- MoHfN (space group P4/nmm), substitutional Se impurity at the N site (Se$_{\mathrm{N}}$), sublattice concentration 1/8: optB88-vdW (remark: doubtful: it includes the strain energy of another functional's geometry) substitution energy 5.25 eV
- Ag3Cu2Al3 (space group P3m1): rMS-RPBEl average DOS within approximately ±0.4 eV of the Fermi level 0.304 states/eV per atom
- CuW$_4$Ta$_5$(110) surface (space group P4/mmm), slab thickness = 9.1 Å: r²SCAN+SOC WF 4.83 eV
- HfSTe (space group Pm): LDA average DOS within approximately ±0.4 eV of the Fermi level 0.178 states/eV per atom
- IrCa$_4$O$_6$ (space group R$\bar{3}$c): r2SCAN maximum site-projected spin moment 0.508 Bohr magnetons [observed: ordered moment = 0.42 μB (for Ir, taking the moments' arrangement from a calculation, at 4 K, by neutron diffraction, on a powder)]
- Cd3STe2 (space group P1), Sb substituting for Te (site 2 of 4), 1 in 8: PBEsol substitution energy 1.45 eV
- MoCu$_2$Br$_6$ (space group R$\bar{3}$): r²SCAN+rVV10 E$_f$ -0.73 eV atom⁻¹
- Au$_2$NiLa$_2$(010) surface (space group C2/m), slab thickness = 6.0 Å: AM05 average DOS within approximately ±0.2 eV of the Fermi level 0.826 states/eV per atom
- SbAs$_3$ (space group Fdd2): HSE06+D3(BJ) average DOS within approximately ±0.4 eV of the Fermi level 0.077 states/eV per atom
- Ca2Pt3Cu (space group R-3m), neutral Pt-on-Ca antisite, 24-atom cell, from the pure elements: HSE06 (remark: doubtful: it includes the strain energy of another functional's geometry) defect formation energy 1.60 eV
- Cu$_5$Sb (space group C2/m), substitutional Bi impurity at the Sb site (Bi$_{\mathrm{Sb}}$), sublattice concentration 1/6: r2SCAN substitution energy 0.78 eV
- wurtzite GaSb: vdW-DF2 V/N 33.8 Å³ per atom